First-principles data

tetragonal SiS2 (I-42d), -0.75% biaxial strain in the (001) plane by r2SCAN => volume 22.1 Å³ per atom [expt.: unstrained SiS2 (I-42d): volume = 21.34 Å³/atom (diffraction)]
tetragonal ZnMnCs₂F₆ (P4/mmm) by PBE+U => energy of formation -2.88 eV per atom
chalcopyrite CGSe by PBE0 => theoretical band gap 2.03 eV [expt.: band gap = 1.68 eV (bulk)]
tetragonal InCuCs₂Br₆ (I4/mmm) by PBE+D3 => mean electron mass 2.29 electron masses
tetragonal SnInAg₆ (P4/mmm) by revPBE => volume 20.0 Å³ per atom
monoclinic NiRuSi₂ (P2₁), +1.6% (100) biaxial strain by PET-OMat-S (machine-learned potential) (remark: without LO-TO splitting) => top optical phonon 424 cm⁻¹
orthorhombic Ni₃IrRu₄ (Fmm2) by PBE (remark: doubtful: it includes the strain energy of another functional's geometry) => energy of formation 0.12 eV per atom
hexagonal GaInO₃ (P6₃/mmc) by PBE0@PBE => theoretical band gap 3.55 eV [expt.: GaInO3 (β-Ga2O3 type, C2/m): band gap = 3.3 eV (approximate)]
orthorhombic Gd₂Dy₂B₅ (Pbam) by PBE+U => energy of formation -0.16 eV per atom
tetragonal perovskite barium metatitanate by rSCAN => theoretical band gap 2.33 eV [expt.: band gap = 3.4 eV (bulk)]
orthorhombic W₂Pb₆O₁₀Br₃Cl (Amm2), +1% strain applied along the [001] axis by PBE => hole mass (harmonic mean over directions) 0.960 m_e, energy relative to the unstrained cell 0.091 meV/atom, uniaxial stress, positive in tension 0.267 GPa
CrSiTe3, sheet, +2% biaxial strain in its plane by PBE => largest spin moment on one atom 3.098 μB, energy relative to the unstrained cell 7.167 meV/atom, mean in-plane stress, positive in tension 1.390 N/m
ScYAl2O6 (R3) by PBEsol => hole mass (harmonic mean over directions) 1.036 m_e
orthorhombic Fe₂Pd (Immm) by EAM (force field) (remark: doubtful: it relaxed to a cell whose proportions differ from the given one's by over 8%) => volume 12.5 Å³ per atom
Pb3Hg3S3TeSe2 (P31m) by PBEsol => volume 31.5 Å³ per atom
hexagonal GaScIn₂O₆ (P-6m2) by PBEsol (remark: without LO-TO splitting) => top optical phonon 646 cm⁻¹
cubic AuNa₃O (Pm-3m) by PW91 => lowest optical phonon at the zone centre (negative if imaginary) 79.10 cm⁻¹, birefringence (extraordinary less ordinary index) 0.000
cubic AlCu₂Mo (F-43m) by RPBE => volume 14.2 Å³ per atom
tetragonal Ni₂FeMn (I-4m2), +2.4% (001) biaxial strain by PBE (remark: not the ground state) => density of states within about 0.2 eV of the Fermi level 0.936 states/eV per atom, mean Fermi velocity 2.247 10⁵ m/s, spin polarisation near the Fermi level -13.42 %, largest spin moment on one atom 3.006 μB
MgZnSi2N4 (Pc), at 20 GPa by LDA => theoretical smallest direct gap 4.971 eV
tetragonal Pt₂As (P4/nmm) by SevenNet-l3i5 (machine-learned potential) (remark: doubtful: it relaxed to a cell whose proportions differ from the given one's by over 8%; without LO-TO splitting) => top optical phonon 226 cm⁻¹
tetragonal Zn₂HgCdTe₄ (I-4), +2.25% strain applied along the [110] axis by PBEsol => lattice constant a 6.368 Å, lattice constant c 12.31 Å, density 6.348 g/cm³, mean distance to the nearest neighbour 2.679 Å, shortest distance from Zn to its first shell of neighbours 2.633 Å, longest distance from Zn to its first shell of neighbours 2.646 Å
berlinite (AlPO4) (P3221), -1.5% uniaxial strain along [11-20] by PBEsol => energy relative to the unstrained cell 0.685 meV/atom, uniaxial stress, positive in tension -0.765 GPa
common salt (NaCl), +2% [001] uniaxial strain, lateral dimensions fixed by PBEsol => lowest optical phonon at the zone centre (negative if imaginary) 143.2 cm⁻¹
TiNiSi (F-43m), -0.8% uniaxial strain along [111] by GW (G0W0 from PBE) => theoretical band gap 1.06 eV
cubic PbLiH₃ (Pm-3m) by PET-MAD-S 1.6 (machine-learned potential) => longitudinal speed of sound in a polycrystal 3.635 km/s, transverse speed of sound in a polycrystal 2.159 km/s, elastic Debye temperature 324.4 K
monoclinic In₂Ag₂Au₃Sb₃ (Pm) by WC => density of states within about 0.2 eV of the Fermi level 0.344 states/eV per atom
GdHfMn4 (P63/mmc) by PBE+U => energy of formation 0.01 eV per atom
orthorhombic Pd₂GeIn (C222), under 5 GPa pressure by PBEsol => density of states within about 0.2 eV of the Fermi level 0.467 states/eV per atom, mean Fermi velocity 5.968 10⁵ m/s
orthorhombic VTiN₂ (Pmm2), -1% (010) biaxial strain by LAK => theoretical band gap 0.00 eV
orthorhombic HgZnAu₂Ca₃Sr₃ (Amm2), +2.4% equibiaxial strain in (001), other strain components zero by PBEsol => energy relative to the unstrained cell 8.015 meV/atom, mean in-plane stress, positive in tension 1.745 GPa
tetragonal GaAl₃P₄ (I422), under 3 GPa pressure by PBEsol => density of states within about 0.2 eV of the Fermi level 0.374 states/eV per atom